Computed values

Ti5CN4 (Immm), -0.8% uniaxial strain along [001]
functional: CHGNet 0.3.0 (machine-learned potential)
average volume per atom: 9.7 Å³ per atom

Sn2GeSiO8 (#35), under biaxial strain of +1.5% in the (010) plane
functional: GGA-PBE
average volume per atom: 10.9 Å³ per atom

Zr2N2O (#1)
functional: CHGNet 0.3.0 (machine-learned potential)
average volume per atom: 13.2 Å³ per atom

W4Mo (#166)
functional: GGA-PBEsol
average volume per atom: 15.6 Å³ per atom

HfZr2O6 (#5)
functional: PET-OMat-S (machine-learned potential)
average volume per atom: 25.3 Å³ per atom

HfTaCN (#156)
functional: PET-MAD-S 1.6 (machine-learned potential)
average volume per atom: 11.3 Å³ per atom

Li2MnF6 (Cmmm)
functional: PET-OMat-S (machine-learned potential)
average volume per atom: 11.6 Å³ per atom
expt.: Li2MnF6 (P-3m1): volume = 10.44 Å³/atom (diffraction)

GaY3N4 (P3m1)
functional: PET-OMAD-S (machine-learned potential)
remark: doubtful: it relaxed to a cell whose proportions differ from the given one's by over 8%
average volume per atom: 15.8 Å³ per atom

hexagonal InN, under 4.5 GPa pressure
functional: GFN1-xTB (tight binding)
average volume per atom: 16.5 Å³ per atom
expt.: InN (P63mc) at ambient pressure: volume = 15.39 Å³/atom (diffraction)

W3TeO12 (#25)
functional: SevenNet-l3i5 (machine-learned potential)
average volume per atom: 14.4 Å³ per atom

RhCuAl2 (C2/m)
functional: r²SCAN
average volume per atom: 13.6 Å³ per atom

CuAl2-type Ta2Ni
functional: LDA
average volume per atom: 14.8 Å³ per atom
expt.: volume = 15.55 Å³/atom (diffraction)

CrVS4 (#65)
functional: PET-OMat-S (machine-learned potential)
average volume per atom: 17.7 Å³ per atom

KHgSb (P63/mmc)
functional: r²SCAN
average volume per atom: 34.7 Å³ per atom

W2O3Se3 (#35), under 4 GPa pressure
functional: PET-OMAD-S (machine-learned potential)
average volume per atom: 20.7 Å³ per atom

GeSi5N8 (#6), under biaxial strain of +0.8% in the (001) plane
functional: PET-OMat-S (machine-learned potential)
average volume per atom: 11.1 Å³ per atom